Compound; Space group; System; Theory; Calculated band gap [eV]; expt.
Mg2CdHgS2Se2; Pmm2; +3% (010) biaxial strain, out-of-plane dimension fixed; DD-r2SCANH+SOC; 2.38; -
beta-CuCNS; P63mc; -; HSE06; 3.25; band gap = 3.6 eV
HfPt2S2Se4; Cm; -; rVV10; 0.41; -
LiAgGa2S4; I-4; -; HSE06; 3.21; -